We ran DFT-PBEsol on ThTeF2 (space group Pmmn, No. 59) and found that its lowest ω_opt(Γ) (< 0 if imaginary) is 65.41 cm⁻¹.
When TlLi3 (space group Fm-3m, No. 225) (P = 3 GPa) is calculated with SCAN, the volume per atom is 16.2 A^3/atom. As measured, TlLi3 (Fm-3m) at ambient pressure has a volume of 18.55 Å³/atom (diffraction).
When CsGaTe2 (space group P42/m) is calculated with DFT-r2SCAN, the lowest ω_opt(Γ) (< 0 if imaginary) is 16.92 cm⁻¹, the mean high-frequency relative permittivity is 3.569 and the directionally averaged long-wavelength refractive index is 1.889.
We ran DFT-HSE06 on WMoGa2O8F2 (space group P-4m2, No. 115) and found that its calculated Eg (direct) is 4.926 eV.
We ran PET-OMat-S (machine-learned potential) on Y3As2Bi (space group P-3m1, No. 164) (+1.6% (0001) biaxial strain, out-of-plane dimension fixed) (remark: without LO-TO splitting) and found that its highest-frequency Γ mode without LO–TO splitting is 178 cm⁻¹.
When ZnSc2GeN4 (space group I-4, No. 82) is calculated with DFT-r2SCAN, the lowest ω_opt(Γ) (< 0 if imaginary) is 176.9 cm⁻¹, the mean high-frequency relative permittivity is 6.072, the directionally averaged long-wavelength refractive index is 2.464 and the optical birefringence (extraordinary minus ordinary) is -0.004.
When CaNaSb (space group F-43m, No. 216) is calculated with DFT-PBEsol, the volume per atom is 32.4 A^3/atom.
We ran DFT-r2SCAN on InLuCsF7 (space group Amm2, No. 38) (remark: without LO-TO splitting) and found that its highest-frequency Γ mode without LO–TO splitting is 508 cm⁻¹.